How well do first-principles methods describe gamma-Ir2Zn11?

Lattice constant a
- calculated, PBEsol: 8.987 Å
- expt.: 9.107 Å (diffraction)

Volume
- calculated, r2SCAN: 14.11 Å³/atom
- calculated, revTPSS: 13.78 Å³/atom
- expt.: 14.53 Å³/atom (diffraction)